First-principles data

With EAM (force field), we obtain for Al<sub>11</sub>NiTa<sub>4</sub> [No. 21] (-2% biaxial strain in the (001) plane) (remark: doubtful: it relaxed to a cell whose proportions differ from the given one's by over 8%) an average volume per atom of 17 A^3/atom.
With revPBE, we obtain for CsCl-type RuTi an average volume per atom of 15 A^3/atom. When it is measured, the volume is 14.42 Å³/atom (diffraction).
With PBEsol, we obtain for CFeV [No. 156] (at 4 GPa) an average volume per atom of 10 A^3/atom.
With PBE, we obtain for W4BS [I-4m2] an average volume per atom of 14 A^3/atom.